tetragonal NaRaSeF in P4/nmm was studied in DFT-HSE06, where its net magnetic moment equals 0.00 μB/atom.
tetragonal RaMn₂ThO₆ in P4/mmm was studied in DFT-r2SCAN, where its volume that the moments add equals 7.27 % and its magnetic deformation equals 2.21 %.
BaPtBiF in P4/nmm was studied in DFT-r2SCAN, where its volume equals 24.2 Å³/atom.
Within HSEsol, hexagonal Li₃Nb₃Se₂S₄ in P6̄2m is found to have a formation energy of -1.37 eV/atom.
monoclinic EuGdAgS₃ in C2/m was studied in r2SCAN+rVV10, where its volume equals 22.9 Å³/atom.
LiMg2Rh in P63/mmc was studied in DFT-r2SCAN, where its net magnetic moment equals 0.00 μB/atom.
Within r2SCAN+rVV10, monoclinic MnFeO₃(OH) in Pc is found to have a calculated least direct gap of 1.44 eV.
Within r2SCAN+rVV10, monoclinic AgBiCdO₄ in P2/m (no spin) is found to have a density of 7.48 g/cm³, a cohesive energy of 3.47 eV/atom and a states at Fermi level of 0.091 per eV per atom.
triclinic PmMg₉Cd₆Bi₁₁ in P1 was studied in DFT-r2SCAN, where its formation energy equals -0.22 eV/atom.
Within DFT-r2SCAN, orthorhombic Ac₆CoInGa in Immm is found to have a net magnetic moment of 0.00 μB/atom.
CoMnSi2N4 in Pc was studied in DFT-r2SCAN, where its volume equals 10.4 Å³/atom.
Within DFT-r2SCAN, tetragonal LiMnH₂ in P4/mmm is found to have a net magnetic moment of 0.00 μB/atom.
Ti6OsAs in Pm-3 was studied in DFT-PBE, where its formation energy equals -0.42 eV/atom.
Within r2SCAN+rVV10, trigonal Mn₃Se₂S₄ in P3m1 (remark: the magnetic order is undecided) is found to have a largest atomic moment of 3.10 μB, a magnetisation of 0.61 T, a size of the spin polarisation at Fermi level of 97 % and a lead of parallel spins over the best other order of 1 meV per magnetic atom.
monoclinic BPN₂F₂ in P2₁ was studied in optB86b-vdW, where its formation energy equals -1.62 eV/atom.
rhombohedral KYO₂ in R3̄m was studied in DFT-PBE, where its net magnetic moment equals 0.00 μB/atom.
Within HSEsol, cubic InOCl in P2₁3 is found to have a net magnetic moment of 0.00 μB/atom.
Within DFT-r2SCAN, monoclinic KFe₃SiO₇ in Cm is found to have a largest atomic moment of 3.58 μB and a magnetisation of 0.00 T.
tetragonal ZnV₂O₆ in I4/mmm was studied in DFT-r2SCAN, where its formation energy equals -2.30 eV/atom.
Within DFT-HSE06, rhombohedral CdCN₂ in R3̄m is found to have a calculated least direct gap of 3.70 eV.
Experimentally, BiSbO4 (C2/c) has a volume of 12.86 Å³/atom (293 K, diffraction). Within DFT-r2SCAN, kyawthuite (BiSbO₄) is found to have a volume of 13.1 Å³/atom.
B2 LiMg was studied in DFT-r2SCAN, where its density equals 1.28 g/cm³, its energy above competing phases equals -11 meV/atom, its cohesive energy equals 1.70 eV/atom and its states at Fermi level equals 0.39 per eV per atom.
Within DFT-r2SCAN, orthorhombic ZrNbNi in Pnma is found to have a formation energy of -0.16 eV/atom.
Within r2SCAN+rVV10, tetragonal MgSnSe₃ in P4₂/mnm is found to have a volume of 29.7 Å³/atom.
tetragonal Li₂WO₄ in I4̄2d was studied in DFT-PBE, where its net magnetic moment equals 0.00 μB/atom.
In experiments on CaO (Fm-3m), the band gap is 7.0 eV (NaCl type, approximate value). rock-salt CaO in Fm-3m was studied in DFT-r2SCAN, where its calculated band gap equals 4.20 eV.
rhombohedral Fe₃VO₆ in R32 was studied in r2SCAN+U, where its volume equals 10.2 Å³/atom.
tetragonal CaLu₄ON₄ in I4/mmm was studied in DFT-r2SCAN, where its bulk modulus equals 169 GPa.
Within DFT-r2SCAN, orthorhombic Li₂SrThO₄ in Pmc2₁ is found to have a net magnetic moment of 0.00 μB/atom.
tetragonal CsFe₃O₄ in P4̄2c was studied in r2SCAN+U, where its calculated band gap equals 1.47 eV.
trigonal KAu₃S₂ in P3̄m1 was studied in DFT-HSE06, where its formation energy equals -0.50 eV/atom.
Within r2SCAN+rVV10, orthorhombic LuBiO₃ in Pnma is found to have a calculated band gap of 3.32 eV.